Simulation summary

Compound  Space group  Case  Functional  Remark  Calculated E_g (direct) [eV]  measured
GeSiO4  Pmn21  (100) slab, 4.2 Å thick film  HSE06@PBE  -  2.076  -
6H-CdI2  P-3m1  -  DFT-HSE06  -  3.283  CdI2 (P63mc): smallest direct gap 3.8 eV (at an unstated temperature, by optical reflectivity, on a single crystal)
rutile HfO2  P42/mnm  (001) surface, 4.8 Å film  DFT-PBE  -  2.659  bulk HfO2 (phase not stated): smallest direct gap 5.9 eV
ZnMgF4  P-421m  (100) slab, 9.5 Å thick film  GLLB-SC  -  8.417  -
orthorhombic silver sulphate  -  (010) slab, 5.7 Å thick film  DFT-PBEsol  -  1.518  -
CuNaSe  P4/nmm  (100) slab, 10.1 Å thick film  revPBE  -  0.178  -
tantala (Ta2O5)  Cmmm  (110) slab, 11.0 Å thick film  DFT-PBE  -  2.914  bulk Ta2O5 (Amm2): band gap 4.0 eV (powder, diffuse reflectance)
WSeTe  P63mc  nanosheet, layer count 1  HSE03  doubtful: the step to a band edge, which was taken from another method's bands, may not hold here  1.664  -
MoAsF  R3m  sheet, 1 layer  LAK  -  1.865  -
cinnabar-type mercuric telluride  -  -  DFT-PBE  -  0.771  HgTe (F-43m): band gap 0 eV (a semimetal, at an unstated temperature)
corundum-type In2O3  R-3c  (0001) surface, 9.8 Å film  DFT-r2SCAN  -  1.798  bulk In2O3 (cubic bixbyite, Ia-3): band gap 2.7 eV (single crystal, photoemission)
GaIn2P3  Imm2  (100) slab, 6.1 Å thick film  HSE06@PBE  -  1.635  -
HfZr2S6  C2/m  sheet, 2 layers  optB86b-vdW  -  1.166  -
Ge2STe  Cm  -  HSE06@PBE  -  0.763  -
B2NP  R3m  (11-20) surface, 5.8 Å film  DFT-PBEsol  -  1.104  -
tetragonal zinc difluoride  -  (110) slab, 6.7 Å thick film  HSE06@PBE  -  5.830  bulk ZnF2 (P42/mnm): band gap 7.0 eV